First-principles data

## monoclinic Zn4Pd6SnPb (C2/m)
DFT-HSE06 results
volume per atom: 15.8 Å3/atom

## Hf2TiS6 (P-31m)
r2SCAN+rVV10 results
bulk modulus B0: 41 GPa

## cubic PuNi3 (Pm-3m)
LDA (VWN) results
remark: doubtful
electronic density of states near the Fermi level (within about 0.2 eV): 2.981 states/eV per atom
spin polarization P close to the Fermi level: 96.75 %
largest single-site spin moment (m_max): 4.173 Bohr magnetons

## hexagonal Ti4CrAlN2 (P-6m2)
DFT-r2SCAN results
electronic density of states near the Fermi level (within about 0.2 eV): 0.550 states/eV per atom
spin polarization P close to the Fermi level: 16.83 %
largest single-site spin moment (m_max): 3.142 Bohr magnetons

## NbV5 (Cmmm), -1.5% biaxial strain in the (001) plane
DFT-PBEsol results
electronic density of states near the Fermi level (within about 0.2 eV): 1.674 states/eV per atom
E_strain: 5.633 meV/atom
⟨σ∥⟩ (tension positive): -4.431 GPa

## hexagonal trifluorophosphine (P63)
HSE06+D3(BJ) results
calculated VBM–CBM gap: 7.33 eV

## orthorhombic antiperovskite Ba3GeO, +1.2% shear deformation between [001] and [100]
DFT-HSE06 results
calculated VBM–CBM gap: 0.69 eV
lab value: unstrained Ba3GeO (orthorhombic inverse perovskite, Pnma): band gap 0.58 eV (ceramic, 300 K, diffuse reflectance)

## orthorhombic CaZn (Cmcm), +2.4% shear deformation between [100] and [010]
DFT-r2SCAN results
mean nearest-neighbour (NN) spacing: 2.844 Å
shortest bond length from Ca to its first coordination sphere: 3.088 Å
maximum first-shell bond length around calcium: 3.294 Å

## Y5N (R-3m), -2.25% uniaxial strain along [1-100]
PET-OMAD-S (machine-learned potential) results
E_strain: 3.777 meV/atom
uniaxial stress (tension positive): -2.083 GPa

## monoclinic C2H8N2 (P21/c), pressurized to 2 GPa
DSH results
calculated VBM–CBM gap: 8.15 eV

## NbTi3P2 (I4mm)
DFT-PBEsol results
bulk modulus B0: 180 GPa

## cubic Cs2KMoF6 (Fm-3m)
WC results
remark: doubtful
electron effective mass m*: 4.96 mₑ

## rhombohedral Mg2FeCu3 (R-3m)
EAM (force field) results
remark: not the ground state; without LO-TO splitting
highest-frequency Γ mode without LO–TO splitting: 288 cm-1

## tetragonal TaNbPt (P4/nmm)
DFT-PBEsol results
formation energy from the elements: -0.43 eV per atom

## tetragonal BaSrCa2Sb2O (I4mm)
PBEsol+D3(BJ) results
remark: doubtful: it includes the strain energy of another functional's geometry
formation energy from the elements: -1.74 eV per atom

## cubic Pb2FeMoO6 (Fm-3m)
DFT-HSE06 results
remark: doubtful
total magnetic moment per atom: 0.40 μ_B/atom